1. CuCrZrSe₄ in Imma, No. 74, (010) facet: r²SCAN electron work function 5.09 eV
2. LiNi2O4 in P4332: r2SCAN+U mean atomic volume 9.3 A^3/atom
3. MnCoCuGe2 in Pmma, double counting: fixed, bands: pbesol, kelvin: 600: PBEsol+DMFT at 600 K with a fixed double counting percentage of magnetic-ion-derived states at the poorer edge of the DMFT gap E_g, reported as 0 if E_g is zero or set by a wide band 0.00 %
4. hexagonal Laves phase ZrAl₂: r²SCAN ρ 4.57 g/cc, energy above the convex hull of competing phases -55 meV per atom, cohesive energy E_c 4.90 eV per atom, density of states at the Fermi level 0.30 per eV per atom; vs expt.: density 4.56 g/cm³ (C14, MgZn2 type Laves phase, calculated from X-ray cell)
5. YAlSe3 in Pm: r2SCAN+rVV10 formation energy from the elements -1.57 eV per atom
6. LaNi₂Al₃ in P6/mmm, No. 191, double counting: fixed, bands: r2scan, kelvin: 600: r2SCAN+DMFT at 600 K with a fixed double counting, paramagnetic band gap of the paramagnetic state from DMFT 0.0 eV, mass renormalisation factor within DMFT 1.12, γ per formula unit (DMFT) 8.9 mJ/(mol K²), largest dynamically screened local magnetic moment along a single axis in the paramagnetic phase (DMFT) 0.05 μ_B, largest instantaneous local magnetic moment along one axis from DMFT 0.95 μ_B
7. NdMg₂FeO₆ in Pc, No. 7, (101̄) facet: r2SCAN+U surface formation energy 1.29 J m⁻²
8. PbIn₂O₅ in Cmcm, No. 63: r2SCAN+rVV10 computed bandgap 0.80 eV
9. Cd5Se4S in P3m1: G0W0 with spin-orbit coupling computed bandgap 1.68 eV
10. 2H-MoS₂, (0001) facet: r2SCAN+rVV10 E_vac − E_VBM 5.70 eV; vs expt.: MoS2 (2H monolayer, P63/mmc): ionisation energy 6.02 eV (monolayer, UPS)
11. P3N3Br3F3 in Cmc21: diffusion Monte Carlo on cohesion (with LDA's fixed nodes) atomisation energy per atom calculated with diffusion QMC 3.72 eV per atom
12. SrLaFeO₄ in I4mm, No. 107: UppASD on a fit to orders in HSE06 T_N used for spin dynamics 405 K, maximum magnon frequency ν_max (T = 300 K) 16.7 THz, linewidth of the highest-frequency magnons at 300 K 2.2 THz
13. cubic K₂TeBr₆: r2SCAN+rVV10 incompressibility 17 GPa
14. AlVO3 in P-1: r2SCAN+U incompressibility 189 GPa
15. Cu3SiO4 in P4/n: r2SCANh net magnetization 0.00 Bohr magnetons per atom
16. CaTi2O4-type MgAl₂O₄: r²SCAN net magnetization 0.00 Bohr magnetons per atom
17. NaSrAs in P6̄2m, No. 189: r2SCAN+rVV10 incompressibility 39 GPa
18. Tl2Fe(SO4)2·6H2O in P21/c: r2SCAN+U ρ 3.72 g/cc, energy above the convex hull of competing phases -5 meV per atom
19. Sc7Tl3 in Cmmm: r²SCAN ρ 6.63 g/cc, energy above the convex hull of competing phases 72 meV per atom, cohesive energy E_c 3.71 eV per atom, density of states at the Fermi level 0.58 per eV per atom
20. Pr₂Co₃OsGe₄ in P4̄m2, No. 115: r²SCAN formation energy from the elements -0.51 eV per atom
21. CaBe₂N₂ in I4/mcm, No. 140: r²SCAN shear modulus μ 70 GPa, tensile modulus 176 GPa
22. BiScO₃ in R3c, No. 161, (112̄0) facet: r²SCAN (remark: perhaps lowered by a distortion) surface formation energy 1.09 J m⁻²
23. KInSe2 in I4/mcm: r²SCAN formation energy from the elements -1.11 eV per atom
24. YMnSn₂ in Pbam, No. 55: r²SCAN net magnetization 0.94 Bohr magnetons per atom
25. brownmillerite Sr₂In₂O₅: r2SCANh net magnetization 0.00 Bohr magnetons per atom
26. MnRuAl₂ in P4/mmm, No. 123: PBEsol+DMFT at 600 K with a fixed double counting, paramagnetic band gap of the paramagnetic state from DMFT 0.0 eV, largest instantaneous local magnetic moment along one axis from DMFT 2.94 μ_B, largest dynamically screened local magnetic moment along a single axis in the paramagnetic phase (DMFT) 2.58 μ_B
27. Ti₂VIn in Fm3̄m, No. 225: r²SCAN ρ 6.20 g/cc, energy above the convex hull of competing phases 70 meV per atom, cohesive energy E_c 4.23 eV per atom, density of states at the Fermi level 0.55 per eV per atom
28. Ba₄Fe₄O₁₁ in P1, No. 1: r²SCAN ρ 6.01 g/cc, energy above the convex hull of competing phases 9 meV per atom, cohesive energy E_c 5.35 eV per atom
29. Ti₄CN in P2₁/c, No. 14: r²SCAN incompressibility 205 GPa
30. Sb₂AsSe₂ in C2/m, No. 12: r²SCAN ρ 5.71 g/cc, energy above the convex hull of competing phases 0 meV per atom, cohesive energy E_c 2.79 eV per atom
31. rosiaite-type SrSb₂O₆, (0001) facet: r²SCAN (remark: may be polar) surface formation energy 2.20 J m⁻²
32. ZrTa₂C₂ in C2/c, No. 15, (101̄) facet: r²SCAN surface formation energy 2.00 J m⁻²